DFT results

At the r²SCAN level, intermetallic Sc2Pd2ZnAu in No. 38 shows a density of 9.158 g/cm³, a mean distance to the nearest neighbour of 2.743 Å, a lattice constant a of 4.839 Å, a lattice constant b of 4.869 Å, a lattice constant c of 8.697 Å and a mean distance from the Zn site to its 10 nearest neighbours of 2.844 Å. At the r²SCAN level, Ba2AuN (barium gold nitride) in No. 166 shows a mean electron effective mass of 0.26 m_e. According to PBEsol, SrGeNb2O8 in No. 12 (biaxial ε∥ = -2%, (001) plane) has an energy relative to the unstrained cell of 4.221 meV/atom and a mean in-plane stress, positive in tension of -2.244 GPa. At the PBEsol+SOC level, SrCrGe (strontium chromium germanide) in No. 129 (remark: not the ground state) shows a net magnetic moment of 0.98 μB/atom. At the r²SCAN level, titanite-type CaGe2O5 in C2/c (+2% biaxial strain in the (001) plane) shows an energy relative to the unstrained cell of 7.287 meV/atom and a mean in-plane stress, positive in tension of 4.958 GPa. According to PET-OMat-S (machine-learned potential), CuHg2InSe4 (copper mercury indium selenide) in No. 121 (with the lattice vectors of CuHg2GaSe4) (remark: without LO-TO splitting) has a highest zone-center phonon frequency of 205 cm-1. According to PBEsol, Ba4Sr2Se3Te3 in No. 2 (remark: doubtful) has a mean electron effective mass of 0.37 m_e. At the LDA level, Pb2SnCl6 (lead tin chloride) in No. 166 shows a formation energy of -1.19 eV/atom. According to PBEsol, Ge9Sn5 in R3m has a bulk modulus of 55 GPa. According to r²SCAN, CaBi2O6 (calcium bismuth oxide) in No. 162 (biaxial ε∥ = +1%, (0001) plane) (remark: without LO-TO splitting) has a highest zone-center phonon frequency of 572 cm-1. According to HISS, EuC2 (europium carbide) in No. 139 has a net magnetic moment of 2.33 μB/atom. In experiments on EuC2 (C2/c), the saturation moment per atom is 2.233 μB (ceramic, 2.5 K, vibrating sample magnetometry up to 14 T). According to HSE06, Al3PAs2 in I-4m2 (+2% biaxial strain in the (001) plane, other dimensions held) has a computed band gap of 2.11 eV. At the HSE06 level, TiPtS3Te in No. 156 (remark: doubtful: it includes the strain energy of another functional's geometry) shows a formation energy of -0.80 eV/atom. According to LDA, intermetallic NaAuZn2Sn in No. 107 has a density of states within about 0.2 eV of the Fermi level of 0.439 states/eV per atom. At the LDA level, YRu2Ga2C in P4/mmm shows a formation energy of -0.44 eV/atom. At the LDA level, Rb2LiIrI2Br4 in No. 12 (remark: doubtful: it includes the strain energy of another functional's geometry) shows an energy of mixing from Rb2LiIrBr6 and Rb2LiIrI6 in the P-3m1 structure of 0.733 meV/atom.